Computed values

Calculations on Ca2PtGaO6 [R-3] (at 16 gigapascals) with HSE06 hybrid DFT yield a volume of 10 Å³/atom. With r2SCAN+D4, we obtain for InSbTe3 [R3m] a volume of 32 Å³/atom. With r2SCAN+rVV10, we obtain for ZrNbSe4 [P2/m] a volume of 24 Å³/atom. Calculations on Ti2ZnGe [P4/mmm] with PET-MAD-S 1.6 (machine-learned potential) yield a volume of 15 Å³/atom. Calculations on Zn3S2Se [Imm2] with DFT (PBEsol) yield a volume of 20 Å³/atom. With HSE06 hybrid DFT, we obtain for MgZn4Se2Te3 [I-4m2] a volume of 27 Å³/atom. Calculations on CaSn2S3 [I4/mmm] with DFT-LDA yield a volume of 23 Å³/atom. With PET-OMat-S (machine-learned potential), we obtain for ordered Sc0.75Al0.25N [R-3m] ((0001) in-plane biaxial strain of +2%) a volume of 11 Å³/atom. Calculations on V3B4 [Immm] (uniaxial strain ε = +1% along [100]) with r2SCAN meta-GGA yield a volume of 8 Å³/atom. As measured, unstrained V3B4 (Immm) has a volume of 8.62 Å³/atom (295 K, diffraction). Calculations on PtNi2Ge4 [R-3m] with HSE06 hybrid DFT yield a volume of 15 Å³/atom. Calculations on Mg2CdZnO4 [R-3m] (at 5 GPa) with PET-OMat-S (machine-learned potential) yield a volume of 10 Å³/atom. With HSE06 hybrid DFT, we obtain for InAl2As2Sb [Cm] a volume of 27 Å³/atom. With DFT (PBEsol), we obtain for LiBaScP2 [I-4m2] a volume of 23 Å³/atom. With PET-OMAD-S (machine-learned potential), we obtain for YScP2 [P4/mmm] a volume of 20 Å³/atom. Calculations on rock-salt barium oxide [Fm-3m] (at 2 gigapascals) with LC-ωPBE yield a volume of 21 Å³/atom. With DFT-LDA, we obtain for LiCaCoH6 [F-43m] a volume of 8 Å³/atom.